Relaxed structures from a DFT study of Au on Sb's site in Sb2S3 (Pnma)

They can include metastable forms and reference structures, such as a clean host or a free molecule. Learned potentials proposed many of the starting structures, and made any amorphous part.

A periodic cell (AuS36Sb23, charge -2), relaxed in r2SCAN+rVV10 with forces of up to 0.19 eV/Å left:
60
Lattice="0 0 -11.2231 0 -11.4668 0 -11.522 0 0" pbc="T T T"
Sb -5.789 -6.973 -10.523
Sb -9.667 -6.899 -10.51
Sb -1.941 -6.904 -10.542
S -5.784 -1.46 -10.177
S -9.622 -1.434 -10.193
S -1.947 -1.433 -10.197
S -9.658 -9.174 -9.568
S -1.915 -9.175 -9.579
S -5.775 -9.2 -9.519
S -0.086 -6.134 -8.96
Sb -7.695 -2.572 -8.926
Sb -3.863 -2.564 -8.927
Sb -0.017 -2.542 -8.948
S -3.819 -6.247 -8.781
S -7.759 -6.272 -8.736
S -7.703 -0.544 -7.427
S -3.836 -0.538 -7.424
S -0.013 -0.519 -7.423
Sb -7.671 -8.272 -7.163
Sb -3.752 -8.222 -7.158
Au -11.24 -6.93 -6.762
S -5.762 -3.43 -6.707
S -9.616 -3.434 -6.631
S -1.904 -3.439 -6.623
S -5.738 -7.193 -5.982
S -2.115 -7.099 -5.752
Sb -5.763 -1.201 -5.653
Sb -9.605 -1.136 -5.675
Sb -1.94 -1.141 -5.655
S -9.251 -7.203 -5.585
Sb -7.669 -4.581 -4.872
Sb -3.764 -4.606 -4.896
Sb -11.497 -4.492 -4.894
S -0.031 -9.997 -4.675
S -7.714 -10.121 -4.602
S -3.851 -10.077 -4.628
S -7.663 -2.266 -3.917
S -3.858 -2.276 -3.926
S -11.52 -2.216 -3.875
Sb -9.638 -8.98 -3.363
Sb -1.939 -8.936 -3.408
Sb -5.796 -9.038 -3.265
S -5.747 -5.237 -3.116
S -9.575 -5.145 -3.13
S -1.919 -5.149 -3.129
S -9.617 -11.012 -1.793
S -5.784 -11.036 -1.797
S -1.95 -10.963 -1.818
Sb -5.744 -3.201 -1.639
Sb -9.558 -3.099 -1.632
Sb -1.929 -3.094 -1.639
S -7.661 -8.075 -1.095
S -3.936 -8.069 -1.1
S -0.015 -8.033 -1.101
S -7.665 -4.268 -0.358
S -3.811 -4.256 -0.357
S -11.507 -4.193 -0.428
Sb -7.763 -10.301 -0.032
Sb -3.799 -10.293 -0.032
Sb -0.032 -10.268 -0.049

A periodic cell (AuS36Sb23, charge -2), relaxed in r2SCAN+rVV10 with forces of up to 0.10 eV/Å left:
60
Lattice="0 0 -11.2231 0 -11.4668 0 -11.522 0 0" pbc="T T T"
Sb -11.446 -10.291 -11.218
Sb -3.74 -10.306 -11.158
Sb -9.471 -6.951 -10.519
Sb -1.806 -6.913 -10.541
Sb -5.679 -6.975 -10.448
S -5.796 -1.494 -10.158
S -1.967 -1.471 -10.173
S -9.627 -1.449 -10.197
S -9.604 -9.197 -9.537
S -5.725 -9.222 -9.474
S -1.848 -9.166 -9.522
S -11.395 -6.031 -9.001
Sb -7.714 -2.591 -8.912
Sb -3.885 -2.613 -8.908
Sb -0.027 -2.554 -8.943
S -7.678 -6.293 -8.726
S -3.776 -6.296 -8.71
S -7.737 -0.568 -7.408
S -3.855 -0.579 -7.412
S -0.023 -0.541 -7.406
Sb -7.763 -8.274 -7.065
Sb -3.858 -8.304 -7.129
Au -0.727 -6.78 -7.027
S -5.792 -3.46 -6.712
S -9.643 -3.483 -6.612
S -1.914 -3.463 -6.622
S -5.773 -7.24 -5.932
S -9.365 -7.116 -5.693
Sb -1.967 -1.166 -5.671
Sb -9.634 -1.182 -5.64
Sb -5.813 -1.245 -5.638
S -2.343 -7.235 -5.48
Sb -7.772 -4.675 -4.886
Sb -3.862 -4.616 -4.855
Sb -0.03 -4.54 -4.911
S -3.847 -10.184 -4.558
S -7.697 -10.122 -4.579
S -11.493 -10.025 -4.643
S -7.688 -2.319 -3.914
S -3.888 -2.292 -3.912
S -0.023 -2.275 -3.873
Sb -9.599 -8.924 -3.405
Sb -1.9 -9.088 -3.281
Sb -5.745 -9.084 -3.234
S -5.768 -5.285 -3.1
S -9.601 -5.179 -3.113
S -1.959 -5.17 -3.124
S -9.566 -10.963 -1.776
S -5.742 -11.06 -1.735
S -1.896 -11.073 -1.721
Sb -5.755 -3.243 -1.632
Sb -9.563 -3.117 -1.644
Sb -1.94 -3.121 -1.639
S -11.507 -8.053 -1.064
S -7.589 -8.092 -1.051
S -3.842 -8.101 -1.052
S -11.513 -4.197 -0.433
S -7.68 -4.294 -0.35
S -3.821 -4.295 -0.344
Sb -7.699 -10.334 -0.015

A periodic cell (AuS36Sb23, charge -1, atomic moments summing to 0.7 μB), relaxed in r2SCAN+rVV10 with forces of up to 0.10 eV/Å left:
60
Lattice="0 0 -11.2231 0 -11.4668 0 -11.522 0 0" pbc="T T T"
Sb -5.751 -6.985 -10.521
Sb -9.629 -6.956 -10.42
Sb -1.889 -6.968 -10.435
S -9.616 -1.455 -10.178
S -5.777 -1.468 -10.158
S -1.942 -1.453 -10.174
S -9.63 -9.242 -9.533
S -5.757 -9.218 -9.503
S -1.878 -9.249 -9.523
Sb -7.69 -2.57 -8.896
Sb -3.86 -2.572 -8.9
Sb -0.011 -2.542 -8.906
S -0.004 -6.259 -8.771
S -7.721 -6.304 -8.731
S -3.8 -6.298 -8.75
S -7.702 -0.541 -7.404
S -3.833 -0.543 -7.403
S -0.005 -0.517 -7.404
Sb -7.664 -8.332 -7.188
Sb -3.813 -8.319 -7.194
S -5.763 -3.428 -6.669
S -9.607 -3.439 -6.599
S -1.904 -3.442 -6.596
Au -11.502 -7.176 -6.5
S -5.742 -7.229 -5.997
S -2.204 -7.114 -5.756
S -9.293 -7.164 -5.729
Sb -1.942 -1.145 -5.651
Sb -5.772 -1.191 -5.626
Sb -9.611 -1.143 -5.65
Sb -7.676 -4.552 -4.854
Sb -3.819 -4.553 -4.859
Sb -11.508 -4.497 -4.822
S -7.681 -10.073 -4.599
S -3.839 -10.09 -4.608
S -11.516 -9.956 -4.643
S -7.666 -2.255 -3.884
S -3.853 -2.254 -3.89
S -11.519 -2.228 -3.835
Sb -5.757 -9.021 -3.275
Sb -1.921 -8.965 -3.344
Sb -9.594 -8.939 -3.332
S -9.574 -5.168 -3.107
S -5.746 -5.238 -3.091
S -1.923 -5.164 -3.111
S -9.583 -10.984 -1.816
S -5.754 -11.01 -1.787
S -1.932 -10.984 -1.802
Sb -5.74 -3.221 -1.586
Sb -9.56 -3.146 -1.571
Sb -1.91 -3.143 -1.572
S -11.518 -8.075 -1.077
S -7.66 -8.067 -1.053
S -3.852 -8.058 -1.019
S -11.494 -4.261 -0.367
S -7.656 -4.304 -0.315
S -3.804 -4.303 -0.318
Sb -11.508 -10.314 -0.039
Sb -7.728 -10.32 -0.028
Sb -3.778 -10.318 0

A periodic cell (AuS72Sb47), relaxed in r2SCAN+rVV10:
120
Lattice="0 11.4668 -11.2231 0 -11.4668 -11.2231 -11.522 0 -11.2231" pbc="T T T"
Sb -9.601 -1.148 -28.1
S -7.587 1.461 -27.01
S -7.693 -2.288 -26.333
Sb -9.483 2.687 -25.748
S -9.614 -5.221 -25.558
S -9.6 6.261 -25.543
S -9.659 0.55 -24.425
S -5.71 0.521 -24.224
Sb -9.628 -3.215 -24.012
Sb -5.794 -3.203 -24.03
S -7.684 3.429 -23.56
S -7.704 -4.316 -22.751
S -7.676 7.183 -22.767
Sb -7.665 1.173 -22.559
Sb -3.797 1.168 -22.37
Sb -5.743 4.548 -21.731
Sb -9.612 4.551 -21.743
Sb -9.656 -6.97 -21.473
S -1.94 -1.474 -21.39
S -9.626 -1.439 -21.417
S -5.791 -1.448 -21.395
S -9.598 9.993 -21.389
S -9.633 2.282 -20.808
S -5.864 2.254 -20.788
S -9.618 -9.262 -20.605
S -1.935 2.206 -20.602
Sb -3.864 -2.559 -20.128
Sb -7.707 -2.541 -20.149
Sb -7.671 8.909 -20.126
S -3.823 -6.269 -19.985
S -7.727 5.207 -19.984
S -7.6 -6.338 -19.923
S -3.949 5.13 -19.926
S -7.707 -0.531 -18.613
S -3.858 -0.527 -18.615
S -0.008 -0.507 -18.626
S -7.676 10.939 -18.614
Sb -7.781 3.2 -18.459
Sb -7.562 -8.395 -18.375
Sb -3.988 3.076 -18.377
S -1.929 -3.411 -17.851
S -9.608 8.055 -17.85
S -9.615 -3.467 -17.824
S -5.779 -3.445 -17.846
S -5.762 8.018 -17.845
Au -0.012 3.726 -17.681
S -5.677 -7.199 -17.172
S -1.891 -7.166 -17.179
S -9.662 4.304 -17.178
S -5.874 4.269 -17.172
S -9.295 -7.17 -17.117
S -2.251 4.297 -17.119
Sb -9.602 -1.183 -16.866
Sb -1.932 -1.148 -16.878
Sb -5.775 -1.184 -16.845
Sb -5.758 10.278 -16.843
Sb -7.698 -4.561 -16.082
Sb -3.848 -4.561 -16.084
Sb -0.005 -4.554 -16.073
S -0.01 1.944 -16.061
Sb -7.681 6.906 -16.083
Sb -3.838 6.906 -16.084
S -3.771 -10.058 -15.794
S -7.782 1.416 -15.796
S -3.96 1.467 -15.786
S -7.681 -2.293 -15.088
S -3.845 -2.289 -15.111
S -0.006 -2.286 -15.096
S -3.857 9.172 -15.085
Sb -1.895 -8.966 -14.47
Sb -5.671 -8.947 -14.527
Sb -9.66 2.502 -14.47
Sb -5.881 2.522 -14.525
Sb -2.065 2.688 -14.523
S -5.753 -5.219 -14.332
S -1.926 -5.223 -14.336
S -5.788 6.245 -14.33
S -1.941 6.26 -14.319
S -1.886 0.55 -13.206
S -5.846 0.516 -13.006
S -1.922 -10.961 -12.94
S -9.637 0.506 -12.941
Sb -9.606 -3.178 -12.791
Sb -5.754 -3.202 -12.807
Sb -1.918 -3.216 -12.791
Sb -1.941 8.286 -12.791
S -0.011 3.468 -12.367
S -3.866 3.424 -12.341
S -0.017 -8.059 -12.135
S -3.767 -8.012 -12.118
S -7.784 3.452 -12.123
S -3.839 -4.317 -11.532
S -0.011 -4.333 -11.531
S -3.869 7.181 -11.543
S -0.009 7.187 -11.55
Sb -0.019 1.179 -11.446
Sb -3.896 1.167 -11.34
Sb -0.019 -10.315 -11.155
Sb -7.764 1.165 -11.153
Sb -5.81 4.546 -10.513
Sb -1.935 4.554 -10.519
Sb -1.895 -6.972 -10.257
S -5.748 -1.446 -10.174
S -1.914 -1.44 -10.198
S -5.686 2.252 -9.57
S -1.919 2.281 -9.59
Sb -3.83 -2.541 -8.928
Sb -0.006 -2.543 -8.932
Sb -0.006 8.912 -8.876
S -0.014 5.206 -8.784
S -0.01 -6.343 -8.403
S -3.832 -0.532 -7.39
S -0.01 -0.539 -7.388
Sb -3.771 3.193 -7.233
Sb -0.012 3.197 -7.247
S -1.928 -3.469 -6.599
Sb -1.933 -1.184 -5.642
Sb -0.007 -4.544 -4.837
S -0.015 1.416 -4.548
S -0.008 -2.296 -3.853

A periodic cell (AuS72Sb47, charge +2), relaxed in r2SCAN+rVV10:
120
Lattice="0 11.4668 -11.2231 0 -11.4668 -11.2231 -11.522 0 -11.2231" pbc="T T T"
S -11.49 -0.478 -29.868
Au -11.472 3.637 -28.716
Sb -9.581 -1.154 -28.128
S -7.577 1.436 -27.068
S -11.509 1.88 -27.13
S -7.667 -2.311 -26.346
Sb -9.418 2.646 -25.693
S -9.613 -5.223 -25.585
S -9.553 6.261 -25.558
S -9.599 0.502 -24.4
S -5.683 0.518 -24.283
Sb -9.633 -3.191 -24.087
Sb -5.708 -3.228 -24.143
S -11.476 3.43 -23.575
S -11.512 -8 -23.526
S -7.634 3.4 -23.549
S -7.714 -4.291 -22.784
S -11.475 7.178 -22.778
S -7.642 7.16 -22.777
Sb -11.476 1.121 -22.646
Sb -7.617 1.127 -22.569
Sb -3.806 1.119 -22.416
Sb -9.186 -6.553 -21.819
Sb -9.524 4.519 -21.764
Sb -5.732 4.567 -21.689
S -5.761 -1.45 -21.434
S -9.625 -1.436 -21.445
S -1.89 -1.443 -21.44
S -9.554 10.025 -21.421
S -5.78 2.226 -20.822
S -1.93 2.165 -20.771
S -9.565 2.255 -20.804
S -10.139 -8.45 -20.336
Sb -7.68 -2.524 -20.15
Sb -3.827 -2.534 -20.176
Sb -7.658 8.908 -20.17
Sb -11.492 8.951 -20.144
S -7.467 -6.206 -19.961
S -3.871 5.102 -19.976
S -11.473 5.175 -20.019
S -7.649 5.174 -19.975
S -11.296 -6.86 -19.657
S -3.817 -0.512 -18.653
S -7.697 -0.512 -18.647
S -7.65 10.924 -18.62
Sb -7.722 3.117 -18.482
Sb -3.885 3.077 -18.461
Sb -11.496 3.164 -18.473
Sb -7.623 -8.317 -18.439
S -9.583 -3.477 -17.862
S -5.758 -3.438 -17.915
S -1.897 -3.403 -17.884
S -9.592 8.044 -17.865
S -5.73 7.99 -17.851
S -5.676 -7.235 -17.235
S -1.856 -7.183 -17.191
S -5.791 4.198 -17.191
S -9.597 4.277 -17.23
S -2.212 4.254 -17.083
S -9.231 -7.137 -17.015
Sb -9.574 -1.207 -16.891
Sb -5.745 -1.19 -16.89
Sb -1.909 -1.14 -16.919
Sb -5.75 10.256 -16.86
Sb -7.673 -4.551 -16.12
Sb -3.839 -4.56 -16.117
Sb -0.009 -4.543 -16.111
Sb -7.678 6.896 -16.115
Sb -3.809 6.88 -16.112
Sb -11.494 -4.566 -16.043
S -7.724 1.421 -15.903
S -3.736 -10.074 -15.832
S -11.489 1.429 -15.837
S -3.959 1.388 -15.691
S -3.841 -2.283 -15.165
S -11.495 -2.305 -15.094
S -7.653 -2.282 -15.131
S -0.001 -2.292 -15.101
S -3.848 9.121 -15.051
Sb -5.852 2.601 -14.699
Sb -5.662 -8.967 -14.621
Sb -1.852 -8.908 -14.563
Sb -9.616 2.557 -14.622
S -5.732 -5.227 -14.368
S -1.934 -5.211 -14.369
Sb -2.048 2.651 -14.426
S -5.774 6.194 -14.359
S -1.886 6.231 -14.332
S -9.566 0.546 -13.08
S -1.864 0.524 -13.13
S -1.834 -10.958 -13.015
S -5.946 0.609 -12.959
Sb -9.56 -3.184 -12.801
Sb -5.731 -3.225 -12.826
Sb -1.931 -3.187 -12.842
Sb -1.872 8.274 -12.832
S -3.823 3.435 -12.31
S -3.747 -8.033 -12.204
S -7.732 3.59 -12.152
S -0.031 -4.28 -11.584
S -3.814 7.189 -11.582
S -3.825 -4.323 -11.549
Sb -7.727 1.205 -11.368
Sb -0.052 -10.257 -11.326
Sb -3.818 1.228 -11.193
Sb -1.942 -7.079 -10.593
Sb -1.786 4.561 -10.557
Sb -5.514 4.638 -10.447
S -5.751 -1.429 -10.201
S -1.919 -1.433 -10.229
S -1.873 2.265 -9.613
S -5.629 2.324 -9.548
Sb -3.835 -2.543 -8.958
Sb -0.001 -2.546 -9.005
S -3.691 5.21 -8.73
S -0.011 -0.56 -7.42
S -3.816 -0.542 -7.413
Sb -3.748 3.137 -7.234
S -1.931 -3.5 -6.61
Sb -1.895 -1.202 -5.703

A periodic cell (AuS72Sb47, charge -2), relaxed in r2SCAN+rVV10:
120
Lattice="0 11.4668 -11.2231 0 -11.4668 -11.2231 -11.522 0 -11.2231" pbc="T T T"
S -11.52 -0.519 -29.863
Au -11.518 4.389 -28.741
Sb -9.606 -1.163 -28.12
S -11.519 1.427 -27.107
S -7.69 1.37 -27.034
S -11.519 -2.295 -26.343
S -7.674 -2.298 -26.346
Sb -9.614 2.524 -25.859
S -9.601 -5.205 -25.573
S -9.594 6.294 -25.54
S -9.61 0.497 -24.245
S -5.791 0.478 -24.241
Sb -9.599 -3.17 -24.063
Sb -5.773 -3.193 -24.049
S -11.52 -8.044 -23.499
S -11.519 3.445 -23.471
S -7.682 3.437 -23.48
S -7.694 -4.277 -22.779
S -11.52 7.21 -22.794
S -7.675 7.193 -22.78
Sb -7.683 1.153 -22.523
Sb -11.521 -10.271 -22.432
Sb -3.786 1.185 -22.444
Sb -9.594 4.548 -21.731
Sb -5.725 4.535 -21.741
Sb -9.671 -6.872 -21.643
S -5.772 -1.451 -21.399
S -1.92 -1.453 -21.4
S -9.606 -1.447 -21.403
S -9.598 10.014 -21.401
S -9.613 -9.191 -20.767
S -1.905 2.278 -20.766
S -9.603 2.301 -20.729
S -5.754 2.289 -20.74
Sb -11.52 -2.552 -20.142
Sb -3.849 -2.551 -20.131
Sb -7.684 -2.543 -20.14
Sb -11.519 8.913 -20.133
Sb -7.668 8.915 -20.131
S -11.518 -6.256 -20.009
S -3.849 -6.256 -19.981
S -11.518 5.228 -19.972
S -7.666 5.213 -19.981
S -7.712 -6.263 -19.946
S -3.803 5.204 -19.946
S -11.52 -0.528 -18.611
S -7.686 -0.523 -18.62
S -3.834 -0.519 -18.636
S -7.682 10.947 -18.636
Sb -11.519 3.208 -18.458
Sb -7.688 3.199 -18.462
Sb -7.683 -8.279 -18.403
Sb -3.831 3.189 -18.404
S -5.754 -3.429 -17.874
S -1.919 -3.442 -17.869
S -9.6 8.024 -17.868
S -5.767 8.037 -17.873
S -9.605 -3.429 -17.82
S -5.732 -7.2 -17.187
S -1.919 -7.172 -17.183
S -9.599 4.296 -17.183
S -5.786 4.266 -17.187
S -9.259 -7.133 -16.888
Sb -5.764 -1.173 -16.867
Sb -1.912 -1.163 -16.896
S -2.256 4.337 -16.889
Sb -5.753 10.294 -16.868
Sb -9.601 -1.148 -16.84
Sb -7.709 -4.56 -16.075
Sb -3.85 -4.568 -16.098
Sb 0.001 -4.564 -16.101
Sb -7.668 6.899 -16.1
Sb -3.812 6.907 -16.075
S -3.841 -10.027 -15.803
S -7.677 1.441 -15.804
S -3.827 1.371 -15.811
S -11.52 1.464 -15.804
S -7.67 -2.255 -15.088
S -3.845 -2.299 -15.123
S -3.847 9.213 -15.088
S -11.52 -2.181 -15.049
Sb -1.904 2.524 -14.635
Sb -5.769 -8.977 -14.512
Sb -1.926 -8.942 -14.501
Sb -9.595 2.525 -14.505
Sb -5.75 2.491 -14.513
S -5.742 -5.225 -14.325
S -1.921 -5.205 -14.349
S -5.777 6.242 -14.325
S -1.927 6.294 -14.317
S -1.926 -10.96 -13.011
S -9.594 0.509 -13.011
S -5.728 0.479 -13.019
S -1.909 0.497 -13.024
Sb -5.75 -3.193 -12.825
Sb -1.923 -3.169 -12.838
Sb -9.59 -3.139 -12.803
Sb -1.932 8.327 -12.802
S -3.879 -8.067 -12.298
S -7.638 3.4 -12.298
S -3.834 3.435 -12.257
S -3.825 -4.278 -11.556
S 0.001 -4.249 -11.587
S -3.846 7.194 -11.557
Sb -3.838 1.152 -11.3
Sb 0.001 1.161 -11.305
Sb -7.735 1.185 -11.221
Sb -5.786 4.533 -10.519
Sb -1.915 4.548 -10.505
Sb -1.839 -6.872 -10.423
S -5.746 -1.452 -10.176
S -1.913 -1.449 -10.181
S -5.762 2.287 -9.518
S -1.915 2.3 -9.504
Sb -3.832 -2.545 -8.918
S -3.832 -0.523 -7.398
Sb -3.828 3.198 -7.238
S -1.914 -3.429 -6.597
Sb -1.919 -1.149 -5.616
Sb 0.001 -4.488 -4.825

A periodic cell (AuS72Sb47, charge -1, atomic moments summing to 0.7 μB), relaxed in r2SCAN+rVV10:
120
Lattice="0 11.4668 -11.2231 0 -11.4668 -11.2231 -11.522 0 -11.2231" pbc="T T T"
Sb -9.603 -1.137 -28.113
S -7.61 1.45 -27.02
S -7.687 -2.274 -26.333
Sb -9.517 2.657 -25.804
S -9.611 -5.207 -25.566
S -9.592 6.278 -25.535
S -9.644 0.537 -24.397
S -5.732 0.501 -24.231
Sb -9.616 -3.198 -24.027
Sb -5.785 -3.195 -24.037
S -7.677 3.439 -23.544
S -7.705 -4.293 -22.759
S -7.667 7.192 -22.771
Sb -7.668 1.176 -22.553
Sb -3.786 1.177 -22.387
Sb -9.594 4.556 -21.752
Sb -5.718 4.541 -21.732
Sb -9.662 -6.947 -21.503
S -1.934 -1.467 -21.387
S -9.617 -1.43 -21.417
S -5.789 -1.441 -21.391
S -9.592 10.002 -21.387
S -9.621 2.293 -20.799
S -5.833 2.259 -20.783
S -9.599 -9.25 -20.639
S -1.934 2.219 -20.639
Sb -7.697 -2.541 -20.149
Sb -3.86 -2.546 -20.114
Sb -7.665 8.921 -20.115
S -3.825 -6.261 -19.99
S -7.704 5.208 -19.989
S -7.628 -6.304 -19.92
S -3.903 5.165 -19.921
S -7.705 -0.529 -18.608
S -3.848 -0.511 -18.62
S -0.002 -0.492 -18.637
S -7.677 10.955 -18.619
Sb -7.761 3.208 -18.455
Sb -7.573 -8.314 -18.315
Sb -3.958 3.154 -18.317
S -5.766 -3.429 -17.857
S -1.925 -3.403 -17.864
S -5.763 8.036 -17.855
S -9.602 8.063 -17.864
S -9.61 -3.46 -17.811
Au -0.005 3.689 -17.743
S -5.637 -7.171 -17.154
S -1.884 -7.156 -17.18
S -9.647 4.312 -17.181
S -5.892 4.298 -17.154
S -9.257 -7.109 -17.024
S -2.276 4.361 -17.026
Sb -1.922 -1.136 -16.89
Sb -9.597 -1.172 -16.848
Sb -5.773 -1.177 -16.844
Sb -5.75 10.288 -16.842
Sb -7.712 -4.563 -16.076
Sb -3.857 -4.548 -16.082
Sb -0.002 -4.535 -16.076
S -0.005 1.85 -16.071
Sb -7.669 6.919 -16.082
Sb -3.818 6.907 -16.076
S -3.783 -10.042 -15.787
S -7.749 1.426 -15.789
S -3.92 1.453 -15.798
S -7.669 -2.271 -15.081
S -3.84 -2.275 -15.111
S -0.003 -2.271 -15.099
S -3.857 9.197 -15.078
Sb -2.018 2.658 -14.58
Sb -5.687 -8.951 -14.497
Sb -1.895 -8.963 -14.472
Sb -9.635 2.505 -14.473
Sb -5.845 2.515 -14.497
S -5.736 -5.216 -14.322
S -1.919 -5.207 -14.343
S -5.793 6.248 -14.322
S -1.938 6.277 -14.311
S -1.887 0.537 -13.175
S -1.906 -10.959 -12.952
S -9.628 0.51 -12.951
S -5.803 0.502 -13.009
Sb -9.593 -3.153 -12.788
Sb -5.746 -3.192 -12.814
Sb -1.917 -3.198 -12.805
Sb -1.939 8.312 -12.788
S -3.855 3.437 -12.322
S -0.004 3.469 -12.345
S -0.005 -8.051 -12.155
S -3.807 -8.038 -12.19
S -7.722 3.427 -12.191
S -0.003 7.201 -11.556
S -3.826 -4.292 -11.537
S -0.005 -4.302 -11.543
S -3.862 7.191 -11.548
Sb -0.006 1.171 -11.444
Sb -3.868 1.174 -11.332
Sb -7.752 1.177 -11.163
Sb -0.009 -10.293 -11.14
Sb -5.809 4.54 -10.508
Sb -1.93 4.557 -10.526
Sb -1.864 -6.946 -10.278
S -5.738 -1.439 -10.168
S -1.912 -1.429 -10.195
S -5.698 2.258 -9.56
S -1.909 2.292 -9.577
Sb -3.83 -2.539 -8.928
Sb -0.003 -2.537 -8.941
Sb -0.001 8.925 -8.881
S -0.003 5.212 -8.784
S -0.002 -6.366 -8.508
S -3.821 -0.53 -7.384
S -0.003 -0.539 -7.381
Sb -3.768 3.205 -7.232
Sb -0.004 3.206 -7.249
S -1.92 -3.46 -6.587
Sb -1.926 -1.172 -5.625
Sb -0.005 -4.547 -4.844
S -0.003 1.419 -4.551
S -0.002 -2.295 -3.851

A periodic cell (AuS72Sb47, charge +1, atomic moments summing to 0.7 μB), relaxed in r2SCAN+rVV10:
120
Lattice="0 11.4668 -11.2231 0 -11.4668 -11.2231 -11.522 0 -11.2231" pbc="T T T"
S -11.471 -0.496 -29.887
Au -11.503 3.69 -28.683
Sb -9.577 -1.159 -28.148
S -11.509 1.752 -27.176
S -7.572 1.414 -27.079
S -7.659 -2.317 -26.342
Sb -9.457 2.591 -25.765
S -9.614 -5.229 -25.594
S -9.534 6.257 -25.569
S -9.584 0.475 -24.391
S -5.693 0.49 -24.29
Sb -5.705 -3.227 -24.151
Sb -9.626 -3.203 -24.085
S -11.468 3.402 -23.59
S -7.64 3.383 -23.567
S -11.484 -8.002 -23.48
S -7.716 -4.293 -22.791
S -11.462 7.171 -22.802
S -7.627 7.152 -22.791
Sb -11.481 1.088 -22.668
Sb -7.615 1.117 -22.578
Sb -3.811 1.128 -22.41
Sb -9.216 -6.607 -21.817
Sb -9.497 4.496 -21.791
Sb -5.687 4.542 -21.702
S -5.757 -1.464 -21.436
S -1.865 -1.456 -21.449
S -9.629 -1.449 -21.448
S -9.536 10.009 -21.432
S -9.56 2.245 -20.812
S -5.76 2.213 -20.822
S -1.93 2.153 -20.776
S -10.095 -8.504 -20.334
Sb -7.67 -2.54 -20.158
Sb -3.818 -2.539 -20.167
Sb -11.478 8.928 -20.161
Sb -7.644 8.898 -20.161
S -7.47 -6.209 -19.978
S -3.858 5.11 -19.971
S -11.468 5.166 -20.042
S -7.634 5.16 -19.998
S -11.291 -6.894 -19.772
S -7.7 -0.522 -18.659
S -3.801 -0.505 -18.675
S -7.64 10.921 -18.63
Sb -7.72 3.118 -18.491
Sb -11.498 3.166 -18.489
Sb -7.622 -8.283 -18.408
Sb -3.882 3.134 -18.398
S -5.738 -3.431 -17.951
S -9.579 -3.486 -17.863
S -1.887 -3.41 -17.907
S -9.581 8.031 -17.874
S -5.731 7.986 -17.859
S -5.635 -7.219 -17.222
S -1.848 -7.179 -17.198
S -5.832 4.213 -17.174
S -9.599 4.274 -17.245
S -9.199 -7.103 -16.985
S -2.275 4.317 -16.998
Sb -9.559 -1.214 -16.882
Sb -5.736 -1.194 -16.908
Sb -1.895 -1.147 -16.934
Sb -5.745 10.242 -16.856
Sb -11.486 -4.581 -16.061
Sb -7.681 -4.565 -16.128
Sb -3.838 -4.563 -16.117
Sb -0.002 -4.544 -16.124
Sb -7.663 6.889 -16.113
Sb -3.787 6.87 -16.094
S -11.488 1.413 -15.853
S -7.715 1.418 -15.901
S -3.729 -10.076 -15.813
S -3.947 1.36 -15.708
S -3.836 -2.279 -15.182
S -11.484 -2.315 -15.1
S -7.634 -2.271 -15.146
S 0.001 -2.291 -15.121
S -3.847 9.133 -15.037
Sb -5.826 2.576 -14.674
Sb -5.67 -8.976 -14.59
Sb -1.853 -8.931 -14.557
Sb -9.607 2.543 -14.645
Sb -1.993 2.579 -14.477
S -5.712 -5.237 -14.369
S -1.928 -5.215 -14.38
S -5.784 6.184 -14.345
S -1.878 6.232 -14.332
S -9.569 0.548 -13.082
S -1.869 0.477 -13.119
S -1.815 -10.97 -13.012
S -5.929 0.574 -12.973
Sb -1.931 -3.193 -12.85
Sb -9.545 -3.185 -12.811
Sb -5.72 -3.232 -12.839
Sb -1.872 8.283 -12.84
S -3.811 3.423 -12.327
S -3.74 -8.057 -12.224
S -7.708 3.572 -12.195
S -3.819 -4.324 -11.554
S -0.036 -4.294 -11.593
S -3.805 7.185 -11.592
Sb -7.718 1.205 -11.399
Sb -0.061 -10.273 -11.292
Sb -3.815 1.229 -11.185
Sb -1.85 -7.075 -10.575
Sb -1.775 4.544 -10.586
Sb -5.519 4.622 -10.474
S -5.739 -1.439 -10.198
S -1.919 -1.446 -10.23
S -5.626 2.32 -9.557
S -1.87 2.258 -9.626
Sb -3.833 -2.554 -8.956
Sb -0.001 -2.558 -9.01
S -3.685 5.207 -8.76
S -3.806 -0.552 -7.41
S -0.012 -0.579 -7.419
Sb -3.745 3.156 -7.243
S -1.925 -3.515 -6.598
Sb -1.89 -1.212 -5.696

A periodic cell (AuS36Sb23, charge -2), relaxed in r2SCAN+rVV10:
60
Lattice="0 0 -11.2231 0 -11.4668 0 -11.522 0 0" pbc="T T T"
Sb -5.749 -7.001 -10.497
Sb -9.664 -7.021 -10.369
Sb -1.842 -7.022 -10.382
S -9.632 -1.452 -10.168
S -1.928 -1.452 -10.158
S -5.776 -1.447 -10.12
S -9.565 -9.342 -9.625
S -5.768 -9.303 -9.63
S -1.954 -9.336 -9.598
Sb -7.683 -2.555 -8.859
Sb -3.87 -2.563 -8.861
Sb -0.013 -2.549 -8.901
S -3.854 -6.314 -8.771
S -7.685 -6.32 -8.748
S -11.516 -6.609 -8.581
S -11.52 -0.558 -7.371
S -7.719 -0.537 -7.359
S -3.819 -0.549 -7.353
Sb -3.796 -8.245 -7.052
Sb -7.712 -8.252 -7.047
Au -0.064 -8.192 -6.794
S -5.766 -3.415 -6.68
S -9.597 -3.46 -6.559
S -1.914 -3.457 -6.559
S -5.751 -7.173 -5.945
S -9.221 -6.977 -5.659
S -2.288 -6.944 -5.683
Sb -9.586 -1.165 -5.611
Sb -1.95 -1.164 -5.605
Sb -5.767 -1.231 -5.541
S -0.011 -9.741 -4.942
Sb -11.516 -4.553 -4.844
Sb -7.716 -4.62 -4.827
Sb -3.798 -4.615 -4.838
S -7.702 -10.009 -4.611
S -3.828 -10.025 -4.64
S -11.52 -2.303 -3.836
S -7.657 -2.257 -3.831
S -3.857 -2.24 -3.842
Sb -1.954 -8.864 -3.393
Sb -9.575 -8.823 -3.407
Sb -5.761 -8.968 -3.249
S -9.576 -5.161 -3.069
S -1.929 -5.16 -3.078
S -5.746 -5.284 -3.046
S -9.67 -10.97 -1.97
S -1.867 -10.977 -1.963
S -5.753 -11.026 -1.894
Sb -5.739 -3.236 -1.615
Sb -9.56 -3.139 -1.528
Sb -1.911 -3.146 -1.534
S -7.68 -8.086 -1.154
S -3.841 -8.071 -1.106
S -0.011 -8.053 -1.073
S -11.494 -4.291 -0.325
S -7.657 -4.285 -0.293
S -3.805 -4.287 -0.295
Sb 0.001 -10.355 -0.19
Sb -7.743 -10.334 -0.13
Sb -3.804 -10.322 -0.079
